HSE run on TaNbMo5P7 (P3m1), neutral P interstitial, 42-atom cell finished: density of states within about 0.4 eV of the Fermi level = 0.362 states/eV per atom
GGA-PBEsol run on CsSnSb (P6_3mc, #186) finished: lowest optical phonon at the zone centre (negative if imaginary) = 32.50 cm⁻¹
DFT-LDA run on Y2Cu2O5 (C2/m), (100) surface, 5.7 Å film finished: calculated band gap = 0.00 eV
AM05 run on AuCrTe2 (R-3m, #166), (11-20) facet, 3.9 Å thick film (remark: doubtful: it includes the strain energy of another functional's geometry) finished: surface energy = 0.39 J/m²
r²SCAN run on Ba3AuAg3 (C2/m) finished: formation energy = -0.40 eV per atom
HSE run on BaAu4As2 (C2/m, #12), (100) facet, 4.0 Å thick film (remark: doubtful) finished: work function = 3.81 eV
r²SCAN run on SrRuPF (P4/nmm, #129), (100) facet, 4.0 Å thick film finished: ionization potential = 4.00 eV
PET-OMAD-S (machine-learned potential) run on LiBaBi (P4/nmm), (100) surface, 7.5 Å film finished: surface energy = 0.59 J/m²
mTASK run on V5Se4 (I4/m) finished: density of states within about 0.4 eV of the Fermi level = 0.647 states/eV per atom
SOGGA run on PdAu3Cu2In3 (P-62m, #189), neutral boron at an interstitial site (B_i), 27-atom supercell finished: density of states within about 0.4 eV of the Fermi level = 0.288 states/eV per atom
HSE06+D3 run on YZnPS (R-3m, #166) finished: calculated band gap = 1.83 eV
HSE run on rhombohedral BiFeO3 (R3c), In substituting for Fe, 1 in 8 finished: lattice constant a = 5.617 Å, lattice constant c = 14.11 Å, mean distance from the doped site to its 6 nearest neighbours = 2.151 Å, change in volume per atom = 2.305 %
HSEsol run on Ga2GeS (I-42d, #122), (110) facet, 15.8 Å thick film finished: calculated smallest direct gap = 1.606 eV
r²SCAN run on LaPtSbO6 (P312) finished: calculated smallest direct gap = 2.909 eV
HSE run on CsO4Br (I4_1/amd, #141) finished: lattice constant a = 5.823 Å, lattice constant c = 14.92 Å, density = 3.634 g/cm³, mean distance to the nearest neighbour = 1.884 Å, mean distance from Br to its 4 nearest neighbours = 1.615 Å [lab value: a = 5.751, c = 14.821 Å (diffraction)]
PBEsol+SOC run on TiVFeCo (F-43m, #216), (110) facet, 4.1 Å thick film (remark: doubtful) finished: net magnetic moment = 0.00 μB per atom
r²SCAN run on Hf2Mo2C3 (C2/m) finished: shortest distance between two atoms = 2.103 Å
r2SCAN+rVV10 run on GaTaO4 (Pnc2, #30), neutral gallium antisite on the tantalum site (Ga_Ta), 24-atom supercell finished: net spin moment of the cell = 2 μB, largest spin moment on one atom = 0.706 μB
GGA-PBEsol run on Hf4ZrN4 (I4/m), Na substituting for Hf, 1 in 16 finished: substitution energy = 2.69 eV
HISS+SOC run on Cs2RuO2Cl4 (I4/mmm, #139), (100) facet, 14.5 Å thick film finished: electron affinity = 4.56 eV
GGA-PBEsol run on Y3CuAl3Si2 (P-62m, #189), (10-10) facet, 17.8 Å thick film finished: density of states within about 0.2 eV of the Fermi level = 0.446 states/eV per atom
rev-vdW-DF2 run on Hf3Zr2S9Te (Cm, #8), ultrathin sheet, 2L (remark: doubtful) finished: ionization potential = 5.52 eV
HSE run on Hf5TiC3N3 (P3m1, #156), oxygen substituting for nitrogen (O_N) (site 2 of 3), substituted fraction x = 1/9 finished: density of states within about 0.4 eV of the Fermi level = 0.207 states/eV per atom
DFT-LDA run on Nb3Si5C8 (P3m1, #156), nitrogen substituting for carbon (N_C) (site 4 of 8), x_N = 4.17% finished: density of states within about 0.4 eV of the Fermi level = 0.386 states/eV per atom